Computed values

r2SCAN run on orthorhombic MoSrO₃ finished: unit cell dimension a = 5.615 Å, b lattice parameter = 7.940 Å, length of lattice vector c = 5.617 Å, volumetric mass density = 6.141 g/cm^3, average nearest-neighbor distance = 2.139 Å [experimental value: MoSrO3 (perovskite, Pm-3m): density 6.12 g/cm³ (from unit-cell volume)]
r2SCAN run on GaInMo₂O₈ (Imm2), at p = 5 GPa finished: unit cell dimension a = 6.516 Å, b lattice parameter = 6.571 Å, length of lattice vector c = 6.223 Å, volumetric mass density = 6.287 g/cm^3, average nearest-neighbor distance = 1.949 Å, d_min(Mo–first shell) = 1.875 Å
r2SCAN run on B2 HfRu (Pm-3m), -1.5% uniaxial strain along [111] finished: unit cell dimension a = 3.219 Å, volumetric mass density = 13.92 g/cm^3, average nearest-neighbor distance = 2.751 Å, d_min(Hf–first shell) = 2.751 Å, first-shell Hf bond distance (max.) = 2.800 Å, mean transverse strain ε_trans = 0.482 % [experimental value: unstrained HfRu (Pm-3m): a = 3.225 Å (diffraction)]
PBEsol run on InMnVF6 (P312) finished: unit cell dimension a = 5.497 Å, length of lattice vector c = 5.663 Å, volumetric mass density = 3.751 g/cm^3, average nearest-neighbor distance = 2.059 Å
r2SCAN run on SnPb₂HgS₄ (Cmmm) finished: unit cell dimension a = 8.185 Å, b lattice parameter = 11.72 Å, length of lattice vector c = 4.130 Å, volumetric mass density = 7.225 g/cm^3, average nearest-neighbor distance = 2.893 Å
r2SCAN run on Bi₂AuK₂Cs₃ (R-3m) finished: unit cell dimension a = 6.330 Å, length of lattice vector c = 29.99 Å, volumetric mass density = 5.228 g/cm^3, average nearest-neighbor distance = 3.388 Å, d_min(Cs–first shell) = 3.751 Å, first-shell Cs bond distance (max.) = 4.541 Å
r2SCAN run on CoCa₈ (Fm-3m) finished: unit cell dimension a = 11.14 Å, volumetric mass density = 1.823 g/cm^3, average nearest-neighbor distance = 2.979 Å, d_min(Ca–first shell) = 2.704 Å, first-shell Ca bond distance (max.) = 3.940 Å
r2SCAN run on PdInSn (R3m) finished: unit cell dimension a = 3.384 Å, length of lattice vector c = 19.69 Å, volumetric mass density = 8.672 g/cm^3, average nearest-neighbor distance = 2.767 Å
PBEsol run on CeK₃P₂S₈ (P2₁/c) finished: unit cell dimension a = 8.922 Å, b lattice parameter = 17.00 Å, length of lattice vector c = 9.460 Å, volumetric mass density = 2.665 g/cm^3, average nearest-neighbor distance = 2.341 Å, interaxial angle β in the conventional cell = 90.33 deg [experimental value: a = 9.121, b = 17.024, c = 9.491 Å (single crystal, 291 K, single-crystal X-ray diffraction, on the paper's own axes)]
PBEsol run on PbCdSn2SeS3 (Cm) finished: unit cell dimension a = 13.40 Å, b lattice parameter = 4.074 Å, length of lattice vector c = 7.144 Å, volumetric mass density = 6.330 g/cm^3, average nearest-neighbor distance = 2.790 Å, interaxial angle β in the conventional cell = 100.0 deg
r2SCAN+D3(BJ) run on C₂H₆Cd (P2₁/c) (remark: doubtful) finished: unit cell dimension a = 7.011 Å
PBEsol run on Ge₂SSe, 2D form finished: unit cell dimension a = 3.848 Å, b lattice parameter = 4.044 Å, average nearest-neighbor distance = 2.443 Å, vertical distance between the top and bottom atoms = 2.492 Å
HSE06 run on RuY₂LiO₆ (C2/m) finished: unit cell dimension a = 9.559 Å, b lattice parameter = 5.344 Å, length of lattice vector c = 5.364 Å, volumetric mass density = 5.568 g/cm^3, average nearest-neighbor distance = 1.994 Å, interaxial angle β in the conventional cell = 123.8 deg
r2SCAN run on In₄AgCo₂Ti₄ (P2/m), (001)-plane biaxial strain: +1.2% finished: unit cell dimension a = 7.324 Å, b lattice parameter = 3.118 Å, length of lattice vector c = 8.602 Å, volumetric mass density = 7.423 g/cm^3, average nearest-neighbor distance = 2.581 Å, d_min(Ti–first shell) = 2.396 Å
r2SCAN run on MnSrSb₂ (P4/nmm), (001)-plane biaxial strain: +0.75% finished: unit cell dimension a = 4.439 Å, length of lattice vector c = 11.64 Å, volumetric mass density = 5.591 g/cm^3, average nearest-neighbor distance = 3.028 Å, d_min(Sr–first shell) = 3.442 Å, first-shell Sr bond distance (max.) = 3.885 Å
r2SCAN run on SbP (C2/m), at p = 0.5 GPa finished: unit cell dimension a = 11.73 Å, b lattice parameter = 3.191 Å, length of lattice vector c = 6.109 Å, volumetric mass density = 4.642 g/cm^3, average nearest-neighbor distance = 2.386 Å
r2SCAN run on SnAl₂ZnN₄ (Pm), (001)-plane biaxial strain: +2% finished: unit cell dimension a = 5.389 Å, b lattice parameter = 3.301 Å, length of lattice vector c = 5.503 Å, volumetric mass density = 4.988 g/cm^3, average nearest-neighbor distance = 1.934 Å, d_min(Al–first shell) = 1.883 Å
r2SCAN run on Al₆AsN₅ (P31m) finished: unit cell dimension a = 5.637 Å, length of lattice vector c = 5.191 Å, volumetric mass density = 3.567 g/cm^3, average nearest-neighbor distance = 1.937 Å
HSE06 run on Mg₂Pb₂SSe₃ (P3m1) finished: unit cell dimension a = 4.191 Å, length of lattice vector c = 16.31 Å, volumetric mass density = 4.899 g/cm^3, average nearest-neighbor distance = 2.641 Å
HSE06 run on SnZnCu₂S₄ (I-4), at p = 4 GPa finished: unit cell dimension a = 5.356 Å, length of lattice vector c = 10.70 Å, volumetric mass density = 4.753 g/cm^3, average nearest-neighbor distance = 2.302 Å, d_min(S–first shell) = 2.284 Å, first-shell S bond distance (max.) = 2.392 Å [experimental value: SnZnCu2S4 (I-4) at ambient pressure: a = 5.434, c = 10.856 Å (single crystal, stoichiometric); SnZnCu2S4 (tetragonal, I-4) at ambient pressure: density 4.61 g/cm³]
r2SCAN+D3(BJ) run on VZrHfTe₆ (Cm), spin-paired calculation finished: unit cell dimension a = 15.10 Å, b lattice parameter = 3.835 Å, length of lattice vector c = 9.483 Å, volumetric mass density = 6.966 g/cm^3, average nearest-neighbor distance = 2.792 Å
r2SCAN run on Al₃RuHf₂ (P6₃/mmc), uniaxial [11-20] strain of +3.6% finished: unit cell dimension a = 5.243 Å, length of lattice vector c = 8.381 Å, volumetric mass density = 8.779 g/cm^3, average nearest-neighbor distance = 2.710 Å, d_min(Ru–first shell) = 2.579 Å, first-shell Ru bond distance (max.) = 2.604 Å
PBEsol run on C₆H₁₁I₃N₂O (P2₁/c), at p = 2 GPa finished: unit cell dimension a = 6.786 Å, b lattice parameter = 14.76 Å, length of lattice vector c = 10.90 Å, volumetric mass density = 3.110 g/cm^3, average nearest-neighbor distance = 1.336 Å, d_min(C–first shell) = 1.089 Å [experimental value: C6H11I3N2O (P21/c): a = 7.165, b = 15.559, c = 11.32 Å (single crystal, 150 K, single-crystal X-ray diffraction, on the paper's own axes)]
PBEsol run on ThCr2Si2-type Pd₂BaAs₂ finished: unit cell dimension a = 4.444 Å, length of lattice vector c = 10.43 Å, volumetric mass density = 8.065 g/cm^3, average nearest-neighbor distance = 2.724 Å, d_min(Ba–first shell) = 3.423 Å, first-shell Ba bond distance (max.) = 3.856 Å [experimental value: a = 4.489, c = 10.322 Å (ThCr2Si2-type tetragonal, single crystal, 300 K, powder X-ray diffraction)]